At the SevenNet-0 (machine-learned potential) level, AlGa3P2As2 (Cm) (at 3 GPa) shows a mean atomic volume of 21.3 Å³ per atom.
At the DFT-LDA level, Cu2Au3Ge (Cmmm) shows a density of states within about 0.2 eV of the Fermi energy of 0.278 states/eV per atom.
At the DFT (PBEsol) level, AlIn$_5$N$_4$Sb$_2$ (P3m1) shows a formation energy per atom of -0.09 eV per atom.
At the r2SCAN meta-GGA level, CoIn$_2$ (Fddd) (at 10 GPa) shows a lattice parameter a of 5.053 Å, a b-axis lattice constant of 9.160 Å, a lattice parameter c of 17.22 Å, a density of 9.621 g/cm³, an average nearest-neighbor distance of 2.595 Å and a minimum distance from Co to its nearest neighbors of 2.583 Å. In the lab, CoIn2 (CuMg2 type, Fddd) at ambient pressure shows a density of 8.68 g/cm³. In the lab, CoIn2 (Fddd) shows a = 5.3, b = 9.405, c = 17.858 Å (295 K, X-ray diffraction, on the paper's own axes).
According to WC, MgCdHg2Se4 (P3m1) (P3m1 order with 30% unlike pairs) (remark: doubtful: it includes the strain energy of another functional's geometry) has a formation energy per atom of -0.55 eV per atom.
At the SevenNet-l3i5 (machine-learned potential) level, CLiNi$_3$ (Pm-3m) shows a lowest ω$_{opt}$(Γ) (< 0 if imaginary) of 78.85 cm-1.
At the SevenNet-l3i5 (machine-learned potential) level, Sn4SSeTe2 (P4/mmm) shows a formation energy per atom of -0.31 eV per atom.
According to HSE06+D3, C4H9PO4Se (Pc) has a minimum distance from Se to its nearest neighbors of 1.934 Å and a d$_{max}$ from Se to its first coordination shell of 1.939 Å.
According to r2SCAN meta-GGA, CrNiSi (Pnma) (spins parallel) has a calculated bandgap of 0.00 eV.
According to DFT (PBEsol), Br$_4$GeRb$_2$ (I4/mmm) has an electron effective mass m* of 0.17 mₑ.
According to EV93, BeMn3Te4 (P-4m2) has a magnetic moment per atom of 0.00 μB/atom.
According to DFT (PBEsol), HgSe$_2$TeZn$_2$ (Cm) has a mean bond length between the Zn site and its 4 nearest neighbours of 2.513 Å.
According to SCAN, BaPd3Ge (I4mm) (remark: doubtful: it includes the strain energy of another functional's geometry) has a formation energy per atom of -0.69 eV per atom.
According to MACE-MPA-0+D3(BJ) (machine-learned potential), hydrogen bromide phase III (+1.2% biaxial strain in the (001) plane) (remark: doubtful: it relaxed to a cell whose proportions differ from the given one's by over 8%) has a mean atomic volume of 24.0 Å³ per atom. Experiment gives unstrained HBr (Cmc21) a volume of 23.36 Å³/atom (diffraction).
At the BEEF-vdW level, PbSe$_6$Sn$_5$ (C2/m) shows a mean atomic volume of 29.1 Å³ per atom.
At the DFT (PBEsol) level, AlCoInSe$_4$ (I-4) shows a mean atomic volume of 24.6 Å³ per atom.